First-principles data

Task: estimate the PBE result for Mg3ZnO4 (Pmmm).
Answer: static dielectric constant 13.8

Task: estimate the PBE+D3(BJ) result for LiBiO2 (P4mm) (+1.5% biaxial strain in the (100) plane).
Answer: static dielectric constant 19.7

Q: What does PBE give for aluminum nitride (biaxially strained by -1.5% in the (112̄0) plane)?
A: The static dielectric constant is 8.6.
Experiment gives unstrained AlN (hexagonal, P63mc) a static permittivity of 8.5.

Q: What does PBEsol give for α-PbO2-type germanium oxide?
A: The static dielectric constant is 14.1.
In experiments on GeO2 (phase not stated), the static permittivity is 7.44 (in the basal plane, 298 K, infrared).

Task: estimate the PBE result for cubic perovskite BZO (remark: doubtful).
Answer: static dielectric constant 82.4
Experiment gives it a static permittivity of 36 (cubic perovskite, ceramic, 300 K, dielectric spectroscopy).

Q: What does PBE give for orthorhombic CdMgO₃Zn (Imm2) (ε_[100] = +1.5%, uniaxial) (remark: doubtful)?
A: The static dielectric constant is 9.9.

Q: What does PBE give for monoclinic ordered AlP₀.₅As₀.₅ (Pm)?
A: The static dielectric constant is 11.0.

Q: What does PBE give for trigonal yttrium oxide sulfide?
A: The static dielectric constant is 14.6.
When Y2O2S (P-3m1) is measured, the static permittivity is 18 (approximate).

Task: estimate the PBEsol result for tetragonal PbTiO3 (P4mm) (remark: doubtful).
Answer: static dielectric constant 77.6
In the lab, it shows a static permittivity of 190 (perovskite, practical ceramic, possibly modified).

Q: What does PBEsol give for elpasolite (dipotassium sodium hexafluoroaluminate) (biaxially strained by -1.5% in the (111) plane)?
A: The static dielectric constant is 7.0.

Q: What does PBE give for CaC2-type barium peroxide (sheared by +5.4% between the [001] and [100] axes)?
A: The static dielectric constant is 18.7.
In experiments on unstrained BaO2 (I4/mmm), the static permittivity is 10.7 (298 K, at 2 MHz).

Q: What does PBEsol give for Cs2AgSbCl6 double perovskite (Fm-3m) (+2% biaxial strain in the (110) plane)?
A: The static dielectric constant is 14.4.